Calculated properties

| Compound | Symmetry | System | measured | Theory | Remark | V/N [Å³/atom] |
|---|---|---|---|---|---|---|
| Co3 Li1 Na2 O6 | No. 12 | -1.5% biaxial strain in the (001) plane | - | PBE | - | 9.1 |
| I2 P2 Si1 Ti1 | No. 6 | at 0.5 GPa | - | rev-vdW-DF2 | - | 24.9 |
| Hf1 Si1 | No. 225 | - | Hf1 Si1 (Pnma): volume = 16.97 Å³/atom (diffraction) | PBEsol | - | 18.6 |
| α-CdSO4 | - | +3% biaxial strain in the (100) plane | unstrained CdSO4 (Pmn21): volume = 12.12 Å³/atom (diffraction) | PET-OMat-S (machine-learned potential) | - | 13.5 |
| NbAs | I41md | - | volume = 17.39 Å³/atom (diffraction) | r2SCAN | - | 17.6 |
| Ruddlesden-Popper Sr2ZrO4 | - | +0.8% biaxial strain in the (001) plane | - | rigid-ion Morse (force field) | - | 16.0 |
| TlGaPAs | P3m1 | - | - | MACE-MPA-0 (machine-learned potential) | - | 25.8 |
| 2H-MoTe2 | - | +3.6% uniaxial strain along [1-100] | unstrained MoTe2 (P63/mmc): volume = 24.96 Å³/atom (diffraction) | vdW-DF-cx | - | 25.6 |
| Au1 Pd1 Ti2 | No. 25 | -0.75% uniaxial strain along [001] | - | PBE | - | 16.3 |
| antifluorite K2O | No. 225 | - | volume = 22.22 Å³/atom (diffraction) | PBEsol | - | 21.3 |
| Al1 B1 N3 Y1 | No. 156 | - | - | PBE | - | 11.5 |
| NiMnSb | I-4m2 | - | NiMnSb (F-43m): volume = 17.16 Å³/atom (diffraction) | SevenNet-l3i5 (machine-learned potential) | not the ground state | 17.1 |